First-principles data

We ran PET-OMat-S (machine-learned potential) on Hf₂TiZr₃N₄ in Cm and found that its B_0 is 177 GPa.

We ran DFT (PBE) on PtPdCu₂ in C2/m and found that its lowest zone-centre optic mode frequency (negative when imaginary) is 105.7 cm^-1.

When DyCoSi(100) in Pnma (3.5 Å film) is calculated with SevenNet-l3i5 (machine-learned potential), the surface energy per unit area is 1.41 J m-2.

When the neutral Pb vacancy (V_Pb) in SrCa₆Pb in P4/mmm (32-atom cell, from the pure elements) is calculated with DFT (PBE) (remark: doubtful: it includes the strain energy of another functional's geometry), the formation enthalpy is 2.58 eV.

As measured, Fe (Im-3m) has a = 2.87 Å (α) and a density of 7.86 g/cm³ (pure). We ran DFT (PBE) on bcc Fe and found that its lattice parameter a is 2.843 Å, its crystallographic density D_x is 8.073 g/cm3, its average nearest-neighbor distance is 2.462 Å and its shortest interatomic distance is 2.462 Å.

When a neutral S interstitial (Sᵢ) in sphalerite (ZnS) (32-atom cell, Zn-rich) is calculated with PET-OMat-S (machine-learned potential), the formation enthalpy is 4.01 eV.

When SiGe(001) in Pmma (11.2 Å film, hydrogen-capped) is calculated with PET-OMAD-S (machine-learned potential), the surface formation energy with respect to the bulk and H₂ molecules is 0.584 J m-2.

We ran DFT-LDA on cubic BAs(110) in F-43m (11.9 Å film) and found that its EA is 5.10 eV.

When a two-dimensional structure of Hf₃ZrS₅Se₃ in Pm (1 layer) is calculated with PBE+D3(BJ), the electron band mass is 0.34 m0.

We ran RPBE on PtPdGeSi(001) in P2₁/m (6.1 Å film) (remark: doubtful) and found that its electronic density of states near the Fermi level (within about 0.2 eV) is 0.429 states/eV per atom.

When a two-dimensional structure of Sb₂STe₂ in R3m (1 layer) is calculated with PBE+D3(BJ), the energy of cleavage is 0.48 J m-2.

We ran PW91 on CuPt-ordered InGaAs₂(11-20) in R3m (6.2 Å film) and found that its EA is 4.66 eV.

When Ta₂AsP in Imm2 is calculated with DFT (PBE), the electronic density of states near the Fermi level (within about 0.2 eV) is 0.137 states/eV per atom, the Hill-averaged shear modulus G_H is 107.9 GPa and the Young's modulus (Voigt–Reuss–Hill average) is 272.1 GPa.

When Ta₃Ge₅Si(001) in C2 (6.8 Å film) is calculated with CHGNet 0.3.0 (machine-learned potential), the surface energy per unit area is 0.75 J m-2.

When As incorporated on the Si sublattice (As_Si) (site 7 of 8) in HfTi₃Si₄ in Pm (12.5% As) is calculated with DFT (PBEsol), the electronic density of states near the Fermi level (within about 0.4 eV) is 0.408 states/eV per atom.

We ran DFT (PBE) on O substituting for N in CrN in I4/mmm (1 in 16) (remark: doubtful) and found that its electronic density of states near the Fermi level (within about 0.4 eV) is 0.466 states/eV per atom.

When ZrSeTe in P3m1 is calculated with DFT-LDA, the electronic density of states near the Fermi level (within about 0.2 eV) is 0.277 states/eV per atom and the average band velocity magnitude at E_F is 4.474 10⁵ m/s.

When CoNiSi₄(100) in C2/m (12.3 Å film) is calculated with DFT-LDA (remark: doubtful: it includes the strain energy of another functional's geometry), the surface energy per unit area is 1.64 J m-2.

When neutral interstitial H (Hᵢ) in BaCuB₂O₅ in C2 (27-atom cell, from the pure elements) is calculated with PBE+D3 (remark: doubtful: it includes the strain energy of another functional's geometry), the formation enthalpy is -0.36 eV.

We ran DFT (PBE) on the (110) surface of VB in Fm-3m (10.6 Å film) and found that its work function Φ is 4.24 eV.

When BaSeS in Cc is calculated with PET-MAD-S 1.6 (machine-learned potential), the volume is 31.8 Å^3/atom.

We ran WC on FeNi₅O₆ in C2/m (remark: not the ground state) and found that its electronic density of states near the Fermi level (within about 0.4 eV) is 0.723 states/eV per atom, its spin polarization near E_F is -54.67 % and its max. atomic spin moment m_s is 3.817 μ_B.

Experimentally, CoTi (Pm-3m) has a C44 of 68 GPa (rectangular parallelepiped resonance) and a Debye temperature of 400 K (from elastic constants, quoted from Siethoff). We ran r2SCAN meta-GGA on CoTi in Pm-3m and found that its elastic modulus C44 is 88.86 GPa, its max. atomic spin moment m_s is 1.377 μ_B, its Poisson's ratio ν_H in the Hill approximation is 0.269, its speed of sound (longitudinal, polycrystalline) is 6.459 km/s, its transverse sound velocity v_t of the polycrystalline aggregate is 3.634 km/s and its θ_D from elastic constants is 507.6 K.

Measurements on AgCl (Fm-3m) find an ionisation energy of 6 eV (photoemission threshold). When the (001) surface of rock-salt AgCl in Fm-3m (16.6 Å film) is calculated with PBE0@PBE, the VBM depth below vacuum is 7.06 eV.

When ZrTi2N3 in P-3m1 is calculated with r2SCAN meta-GGA, the calculated E_gap is 0.00 eV.

When Nb incorporated on the W sublattice (Nb_W) in WTiSe₄ in P-6m2 (1 in 4) is calculated with rev-vdW-DF2, the lattice parameter a is 3.406 Å, the unit-cell parameter c is 12.83 Å, the average bond length at the dopant site (6 nearest neighbors) is 2.595 Å and the relative change in volume per atom is 0.840 %.

We ran LDA+U on VCrO₂Cl₂ in Pmm2 and found that its electron band mass is 2.29 m0.

We ran DFT (PBE) on Li₂PtGa(110) in F-43m (6.3 Å film) (remark: doubtful: it includes the strain energy of another functional's geometry) and found that its surface energy per unit area is 0.96 J m-2.

When Sc₂InGaO₆ in P-3m1 is calculated with DFT (PBEsol), the lattice parameter a is 3.368 Å, the unit-cell parameter c is 12.40 Å, the crystallographic density D_x is 5.049 g/cm3, the average nearest-neighbor distance is 2.062 Å and the shortest interatomic distance is 1.944 Å.

When Cd₂SeS(100) in Pmn2₁ (8.6 Å film) is calculated with AM05, the EA is 4.04 eV.

We ran r2SCAN+D3(BJ) on Sc₄AlGaN₆(010) in C2/m (9.2 Å film) and found that its surface energy per unit area is 3.10 J m-2.

We ran r2SCAN meta-GGA on Mn(311) in Fm-3m (13.6 Å film) (remark: doubtful) and found that its surface energy per unit area is 3.54 J m-2.